Q: What does PET-OMat-S (machine-learned potential) give for tetragonal Ru2SnPb3O9 in P4/mmm (-2% (100) biaxial strain)?
A: The atomic volume is 13 A^3/atom.

Q: What does PET-MAD-S 1.6+D3(BJ) (machine-learned potential) give for anatase titanium dioxide in I4_1/amd (-2% (001) biaxial strain)?
A: The atomic volume is 11 A^3/atom.
Measurements on unstrained TiO2 (I41/amd) find a volume of 12.01 Å³/atom (diffraction).

Task: estimate the DFT-LDA result for tetragonal Al2CuAg in P4mm.
Answer: atomic volume 15 A^3/atom

Q: What does PBE+D3(BJ) give for rhombohedral InBPSb in R3m?
A: The atomic volume is 22 A^3/atom.

Q: What does GFN1-xTB (tight binding) give for InGa2N3 in R3 (+1.2% biaxial strain in the (0001) plane)?
A: The atomic volume is 14 A^3/atom.

Q: What does DFT (PBEsol) give for rhombohedral CSi3 in R3m (+2.4% (0001) biaxial strain)?
A: The atomic volume is 15 A^3/atom.

Q: What does PET-OMat-S (machine-learned potential) give for tetragonal SnPbSSe in P4/mmm?
A: The atomic volume is 28 A^3/atom.

Task: estimate the DFT (PBEsol) result for monoclinic ZrSi5Ge5C in Cm.
Answer: atomic volume 20 A^3/atom

Task: estimate the DFT (PBE) result for trigonal MoZr2N3 in P-3m1.
Answer: atomic volume 11 A^3/atom

Q: What does DFT-LDA give for rhombohedral Sn2RbKO3 in R-3m (-0.8% (0001) biaxial strain)?
A: The atomic volume is 21 A^3/atom.

Q: What does SevenNet-l3i5 (machine-learned potential) give for tetragonal zirconium germanate (ZrGeO4) in I4_1/a?
A: The atomic volume is 11 A^3/atom.
Measurements on it find a volume of 10.41 Å³/atom (diffraction).

Task: estimate the DFT (PBEsol) result for orthorhombic ordered Ta0.6Nb0.4N in Amm2.
Answer: atomic volume 11 A^3/atom